PBEsol+D3(BJ) predicts that 2H-PbI2 (space group P-3m1, #164) ((0001) biaxial strain, ε = -1.2%) has an effective mass of electrons of 0.27 m_0. DFT (LDA) predicts that Sn3SiGe4 (space group P-43m, #215) has a G_Hill of 37.37 GPa, a Hill-averaged Young's modulus of 92.83 GPa, a single-crystal elastic constant C11 of 95.70 GPa, a single-crystal elastic constant C12 of 42.14 GPa and a single-crystal elastic constant C44 of 46.71 GPa. DFT-HSE06 gives Sn2GeSi (space group R3m, #160) a calculated band gap of 0.24 eV. DFT-PBEsol gives CdZnSn4O10 (cadmium zinc tin oxide) (space group Amm2, #38) ((010) biaxial strain, ε = +1%) an E_strain of 1.713 meV atom⁻¹ and an average in-plane normal stress (+ tensile, − compressive) of 2.302 GPa. DFT (LDA) gives Sr2ZrNbO6 (strontium zirconium niobium oxide) (space group P4/mmm, #123) a mean atomic volume of 13.2 Å^3/atom. GFN1-xTB (tight binding) gives GeSi2N4 (space group Imma, #74) (+2.4% axial strain in the [100] direction) an E_strain of 6.171 meV atom⁻¹ and a uniaxial stress σ (positive in tension) of 8.581 GPa. PBE+D3(BJ) gives Bi4Sb2Te9 (space group C2/m, #12) (-4.5% axial strain in the [010] direction) a lattice parameter along the a axis of 20.59 Å, a b of 4.152 Å, a c-axis lattice parameter of 14.63 Å, a calculated density of 7.614 g/cc, an average nearest-neighbor distance of 3.048 Å and a distance from tellurium to the closest atom in its first coordination shell of 2.986 Å. DFT-r2SCAN predicts that Zr2HfCN2 (space group P3m1, #156) has a mean atomic volume of 12.2 Å^3/atom. DFT-PBEsol predicts that In2AsSb (space group P3m1, #156) has a ΔEf of -0.10 eV atom⁻¹. PW91 gives Al2Se3 (aluminum selenide) (space group C2/m, #12) a calculated direct band gap of 0.759 eV. Measurements on Al2Se3 (wurtzite, P63mc) find a band gap of 3.1 eV (298 K). HSE06+D3(BJ) predicts that a sheet of Bi2Sb2SeTe5 (+3% uniaxial strain along a shortest lattice vector) has a calculated direct band gap of 1.192 eV. DFT-PBE gives a sheet of CoMoS2Se2 (+3% uniaxial strain in its plane, at right angles to a shortest lattice vector, other dimensions held) a density of states within about 0.2 eV of the Fermi energy of 0.525 states/eV per atom, a spin polarisation near the Fermi level of 63.83 %, a largest on-site spin moment of 0.791 μ_B, an E_strain of 5.943 meV atom⁻¹ and a 2D uniaxial stress σ (positive in tension) of 2.102 N/m. PBE+U gives GeTi3O8 (space group Pmmm, #47) a mh* (harmonic average over directions) of 2.045 m_0. DFT-PBEsol gives niningerite (MgS) ((001) biaxial strain, ε = -1%) a calculated density of 2.733 g/cc, an average nearest-neighbor distance of 2.564 Å, a distance from sulfur to the closest atom in its first coordination shell of 2.564 Å, a maximum first-shell bond length around sulfur of 2.604 Å and an out-of-plane strain normal to (001) of 0.545 %. Measurements on unstrained MgS (cubic, Fm-3m) find a density of 2.68 g/cm³ (theoretical density). revPBE gives L12 AuCu3 a mean atomic volume of 13.8 Å^3/atom. When it is measured, the volume is 13.08 Å³/atom (diffraction). DFT-PBEsol gives RuCuAl4 (space group Cmmm) (+2% biaxial strain in the (100) plane) a density of states within about 0.2 eV of the Fermi energy of 0.296 states/eV per atom.